First-principles data

MnNi$_{4}$Al$_{3}$ in Im$\bar{3}$m by DFT (r2SCAN) => net magnetic moment μ 0.00 Bohr magnetons per atom
Mg$_{2}$MnFe$_{3}$ in R$\bar{3}$m by DFT (r2SCAN) => volumetric mass density 5.05 g/cc, energy relative to competing phases 173 meV/atom, atomisation energy per atom 3.27 eV per atom, density of states at the Fermi energy 0.78 per eV per atom
Eu$_{2}$IrGa$_{3}$ in P6$_{3}$/mmc by r²SCAN, at 300 K with vibrations => equilibrium volume at 300 K (r2SCAN + phonons) 20.10 Å^3/atom; vs measured: volume = 20.23 Å³/atom (293 K, diffraction)
HfFe$_{4}$As$_{2}$ in P4$_{2}$/mnm by DFT (r2SCAN) => volumetric mass density 9.42 g/cc, energy relative to competing phases 91 meV/atom, atomisation energy per atom 4.67 eV per atom, density of states at the Fermi energy 0.59 per eV per atom
YMoO$_{3}$ in Pnma by r²SCAN+U+rVV10 => elastic shear modulus 73 GPa, Young's modulus 194 GPa
SrAl$_{2}$S$_{4}$ in Cccm by DFT (r2SCAN) => ΔE$_{f}$ -1.69 eV per atom
Mg$_{16}$Al$_{13}$ in I$\bar{4}$3m by DFT (r2SCAN) => incompressibility 55 GPa
Sr$_{4}$Zn$_{3}$Ga in Pm, element: H by DFT (r2SCAN) => mean binding energy of hydrogen atoms in the host's interstices 0.67 eV, volume expansion upon H insertion -0.1 %, number of H atoms inserted per formula unit 1, ΔE vs. competing phases (H-filled host) 39 meV/atom, volume expansion per absorbed hydrogen atom -0.17 Å^3
NbNiAs$_{2}$ in Pnma by DFT (r2SCAN) => volume per atom 15.4 Å^3/atom; vs measured: volume = 15.42 Å³/atom (diffraction)
TaMoB$_{2}$ in Amm2 by DFT (r2SCAN) => incompressibility 312 GPa
Te in I422 by hybrid DFT (HSE06) => theoretical minimum direct band gap 1.61 eV, theoretical E$_{g}$^SOC 1.36 eV; vs measured: Te (P3121): band gap = 0.33 eV (0 K)
TiAs$_{12}$O$_{20}$ (1 1 0) in I23 by DFT (r2SCAN) (remark: perhaps lowered by a distortion) => specific surface energy 0.04 J/m2
MnTi$_{3}$V$_{2}$(PO$_{4}$)$_{6}$ (10$\bar{1}$4) in R3 by r²SCAN+U => specific surface energy 0.70 J/m2
Sc$_{2}$OsAu (1 1 1) in Fm$\bar{3}$m by DFT (r2SCAN) => electron work function 3.62 eV
Hg$_{3}$BeS$_{4}$ (0 0 1) in I$\bar{4}$2m by DFT (r2SCAN) => specific surface energy 0.29 J/m2
Co$_{6}$Sn$_{2}$B in Fm$\bar{3}$m by DFT (r2SCAN) => incompressibility 166 GPa
LiNiO$_{2}$ (1 1 2) in C2/m by DFT (r2SCAN) => specific surface energy 0.81 J/m2
Ca$_{4}$AsI$_{5}$ in C2/m by AFQMC on cohesion (against r²SCAN) => cohesive energy correction ΔE$_{coh}$ from AFQMC -0.02 eV per atom
SrFeSbO$_{5}$ (1 0 $\bar{2}$) in C2/c by r²SCAN+U => specific surface energy 1.23 J/m2
HgWO$_{4}$ in C2/c by DFT (r2SCAN) => theoretical band-gap energy 2.72 eV
ZrNb$_{2}$C$_{2}$ in C2/c by DFT (PBEsol) => ΔE$_{f}$ -0.66 eV per atom
Ba$_{2}$Bi$_{2}$O$_{5}$ in P2$_{1}$/c by DFT (r2SCAN) => volumetric mass density 7.56 g/cc, energy relative to competing phases -21 meV/atom, atomisation energy per atom 4.63 eV per atom
Ca$_{5}$O$_{4}$(OH)$_{2}$ in P$\bar{3}$m1 by hybrid DFT (HSE06) => theoretical minimum direct band gap 5.76 eV
CaNbO$_{3}$ in Pnma by DFT (PBEsol) => elastic shear modulus 79 GPa, Young's modulus 205 GPa